Calculated properties

Within r²SCAN+rVV10, wurtzite AlN with 8.33% Lu on the cation sublattice ((0001) film, -3% biaxial strain, one Al₄₄Lu₄N₄₈ SQS, single-domain) is found to have a clamped-ion piezoelectric constant e33 of -0.61 C/m², an internal-strain part of the piezoelectric constant e33 of 1.69 C/m² and a clamped-ion elastic constant C33 of 500 GPa.
a-In-Ga-Zn-O (In:Ga:Zn = 2:2:1) containing an F_i defect (q = -1, fluoride, d(F–In) = 2.16 Å, 2.19 Å, 2.62 Å) was studied in r2SCAN (remark: a learned potential made the glass), where its highest harmonic wavenumber of the defect's atoms, with the host held equals 378 cm-1 and its Bader charge of that F equals -0.80 e.
Within r²SCAN on HSE06 geometries, substitutional Al on the Sn site (AlSn) in tetragonal rutile tin(IV) oxide (charge +1, spin 1, about C1 symmetry, nucleus: Sn with 6 O at 2.03 to 2.25 Å, 2.25 Å from the atom with the most spin, mean of 2 alike) is found to have a net spin on the atom (in its Voronoi cell) of -0.007 electrons.
A vacant Hf site (VHf) in baddeleyite-type hafnium(IV) oxide (total spin moment of 1 μB in the -3 charge state and 0 μB in the -4 charge state) was studied in HSE06 (remark: one charge is never the lowest (negative U)), where its transition level above valence band (-3/-4) equals 1.91 eV and its transition level below conduction band (-3/-4) equals 3.81 eV.
Within HSE06 ΔSCF on r²SCAN+rVV10 geometries, a surface O atom (bonded to H and Si, and to Al of the adsorbate; donating an H bond to O; 0.1 Å below the adsorbate-free surface's top heavy atom) beside intact adsorbed Al(iBu)3 on (101) surface of α-cristobalite SiO₂ with a single-silanol density of 4.9 nm⁻² (adsorption density 0.61 nm⁻²) (remark: its lab check passed, but had no case like this) is found to have a core-level O 1s binding energy (from the vacuum level of the adsorbate-free surface, calibrated to one measured line) of 539.13 eV and a core-level O 1s binding-energy shift (relative to the substrate's own line) of 1.18 eV.
Within PBEsol, SrTiO₃ with the perovskite structure ((110) film at +3% biaxial strain, space group Cc, pseudocubic axes a ≤ b) (remark: the same calculation in PBEsol on the r2SCAN+rVV10 structure missed its lab check) is found to have an optical permittivity along a of 5.81, an optical permittivity along b of 5.81 and an optical permittivity along c of 5.52.
wurtzite AlN with Zn on 16.7% of the cation sites and Ti on 16.7% of the cation sites ((0001) film at -1% biaxial strain, one quasi-random Al32Zn8Ti8N48 cell) was studied in r2SCAN (remark: not checked against measurements), where its longitudinal sound speed along c at open circuit equals 9.34 km/s.
the elementary step *TaCl → *Ta + *Cl on the Si-terminated (10-12) surface of TaSi₂ was studied in r²SCAN+rVV10//rev-vdW-DF2 (remark: the same calculation in rev-vdW-DF2 missed its lab check), where its activation barrier from the adsorbed reactant equals 1.75 eV.
Substitutional Mg on the Al site (MgAl) in sapphire (aluminum(III) oxide) (charge +1, spin 1, about C1 symmetry, nucleus: Al with 6 O at 1.83 to 1.99 Å, 6.31 Å from the atom with the most spin) was studied in HSE06, where its quadrupole coupling eQVzz/h of ²⁷Al equals -2.52 MHz, its field-gradient asymmetry η equals 0.49, its net spin on the atom (in its Voronoi cell) equals -0.008 electrons, its net s spin on the atom (in its PAW sphere) equals -0.003 electrons, its net p spin on the atom (in its PAW sphere) equals -0.005 electrons and its net d spin on the atom (in its PAW sphere) equals -0.002 electrons.
gaseous CH3Si(CH3)2SiCl3 was studied in ωB97X-D3(BJ), where its dipole moment equals 3.12 D.
NaCl-type AlN with 4.17% Ca and 2.08% V substitution on the cation sublattice (stress-free, Al₄₅Ca₂VN₄₈ SQS supercell, one configuration) was studied in LDA (remark: the same calculation in r2SCAN+rVV10 missed its lab check), where its energy relative to the wurtzite phase equals 191.3 meV per formula unit.
Within r²SCAN+rVV10, the reaction MoCp2H2 → MoH(C5H5)2* + H* (MoCp2H2 = bis(cyclopentadienyl)dihydridomolybdenum) at a full inhibitor layer of bis(dimethylamino)dimethylsilane (bound by SiMe2(NMe2)2 → SiC4H12N* + C2H6N*; 1.3 per nm²) on clean tungsten (110) surface (A = 1.48 nm² per cell) (remark: the inhibitors move aside, over an unknown barrier) is found to have a reacting Mo-H distance at the transition state of 2.21 Å and a reacting H-W distance at the transition state of 1.82 Å.
CH₃CH₂I(ads) → CH₂CH₂I(ads) + H(ads) on the Mo(110) surface was studied in RPBE//rev-vdW-DF2 (remark: the path may rise further; only an estimate, as no saddle converged; further bonds break past the saddle; the top lies below the separated reactants or products), where its activation barrier from the adsorbed reactant equals 0.19 eV and its energy of the transition state relative to the gas-phase reactant equals -0.37 eV.
Within B3LYP-D4/C-PCM, water-induced Si–O bond scission in aqueous Si(OSiH₃)(OH)F-OSiH₃ (a molecular model of SiO₂) (3 additional explicit water molecules, pure water, associative mechanism) (remark: this method missed its lab check) is found to have a Gibbs energy rise at 25 °C (between the two points that set ωB97M-V's barrier) of 62.2 kJ/mol.
a 5-atom W nanocluster on a single-layer 1T-PtSe₂ nanosheet (lowest-energy structure lying parallel to the surface) was studied in r²SCAN+rVV10 (remark: the flat form isn't level), where its shortest W-W distance within the cluster equals 2.30 Å, its shortest distance to a surface Se atom equals 2.44 Å, its net Bader charge on the cluster equals 1.91 e, its net Hirshfeld spin moment on the cluster equals 0.0 μB and its adhesion energy against the free cluster frozen in this shape (positive if bound) equals 6.54 eV.
A Zn atom (bonded to 4 O; 2.62 Å from the defect) at interstitial H (charge -1; as H on metal; nearest metals Ga at 1.6 Å, In at 2.5 Å, In at 2.5 Å, Zn at 2.6 Å and Ga at 2.6 Å) in low-density non-crystalline InGaZnO₄ (mass density 5.53 g/cm³) was studied in r2SCAN (remark: not checked against measurements; a learned potential made the glass; usually not the lowest form at this charge; without the cell's charged background, about 0.2 eV higher per unit of positive charge; with the core hole its sign may differ), where its initial-state Zn 1s binding-energy shift (relative to its element's mean in the defect-free film) equals 0.18 eV and its initial-state Zn 1s binding-energy shift (relative to the same atom without the defect) equals -0.50 eV.
Within PBEsol, Ir₃Hf (Pm-3m) is found to have a lattice constant a of 3.9237 Å. In experiments on Ir3Hf (Pm-3m), a = 3.935 Å (diffraction).
Within RPBE, Re segregant at the N-terminated Mo(110)/WC-type TaN(0001) coincidence interface (interfacial solute density of one atom per 1.05 nm², 15:14 surface cells in coincidence at 0.4°, TaN side strained by 1.4% and -0.7%) (remark: the same calculation in r2SCAN missed its lab check; an idealized interface, with no sites tried inside the TaN; the fracture surfaces are metastable) is found to have a Rice-Wang change in the work of separation per solute atom (negative if embrittling) (solute on the Mo fracture surface) of 0.18 eV.
Within r2SCAN, Hf₀.₅Zr₀.₅O₂:Ni (9.38 cat%) in the monoclinic P21/c phase with compensating V_O on 4.69% of sites (stress-free, Zr₁₅Hf₁₄Ni₃O₆₁ SQS supercell, one configuration) is found to have a mean static permittivity (at fixed strain) of 18.0, a lowest principal static permittivity (at fixed strain) of 15.5, a middle principal static permittivity (at fixed strain) of 18.8 and a highest principal static permittivity (at fixed strain) of 19.9.
Within PBEsol, wurtzite Al0.75Sc0.25N with B on 2.08% of the cation sites (stress-free, one quasi-random Al35Sc12BN48 cell, single domain) (remark: the same calculation in r2SCAN+rVV10 missed its lab check) is found to have a piezoelectric constant d33 of 18.7 pm/V, a piezoelectric constant d31 of -6.9 pm/V, a piezoelectric constant d15 of -2.5 pm/V and a piezoelectric constant d33,f of a clamped film (along c) of 10.75 pm/V.
2H-MoS₂ (P63/mmc) doped on the S site to As/(As + S) = 6.25% (2.3×10²¹ cm⁻³) (non-SOC calculation, bulk layered phase, ordered array of charge-neutral dopants, undoped lattice constants from r2SCAN+rVV10) was studied in r²SCAN on r²SCAN+rVV10 geometries (remark: not checked against measurements), where its energy of the conduction valley at K relative to the band edge (undoped host) equals 0.064 eV.
c-[C(CH₂CH₂)CH(O)CHCHCHCH]* + O* → c-[C(CHCH₂)CH(O)CHCHCHCH]* + OH* on Ru(10-15) was studied in optB88-vdW//rev-vdW-DF2 (remark: not checked against measurements), where its reaction energy (each species adsorbed separately) equals -0.20 eV.
the reaction Al(iPr-amd)(CH3)* → Al(iPr-amd)* + CH3* on Al/Co-terminated CoAl(110) (iPr-amd: N,N'-diisopropylacetamidinate) was studied in RPBE//rev-vdW-DF2 (remark: no saddle, as the path falls straight to the products; the top lies below the separated reactants or products), where its energy of the proposed path's top above the adsorbed reactant equals -0.12 eV.
the Cl-decorated Ge dangling-bond defect (two Ge-Ge back bonds, one Ge-O back bond) close to the Ge(001)-Al₂O₃ interface (0.8 Å below the upper Al₂O₃/Ge(001) interface (interface 1), in the Ge) was studied in HISS (remark: one site in one model; shallow levels aren't counted; a lower structure may be missing), where its stable charge across the gap of Ge equals 0.00 e.